Calculated properties

L10 CoPt was studied in r2SCAN + SOC, where its magnetocrystalline anisotropy coefficient equals 4.21 MJ/m³, its magneto-crystalline anisotropy energy E$_{MCA}$ equals 0.70 meV per magnetic atom, its anisotropy field B$_a$ equals 9.9 T, its magnetic hardness parameter √(K/(μ₀M_s²)) equals 2.15, its theoretical maximum energy product equals 227 kJ/m³ and its net spin magnetization equals 1.07 T. When it is measured, the magnetic anisotropy constant is 4.9 MJ/m³ and the net moment is 1.2 μB/atom.
MnGaCl$_5$ (space group C2/c) was studied in r2SCAN + SOC, where its magnetocrystalline anisotropy coefficient equals 0.013 MJ/m³ and its magneto-crystalline anisotropy energy E$_{MCA}$ equals 0.015 meV per magnetic atom.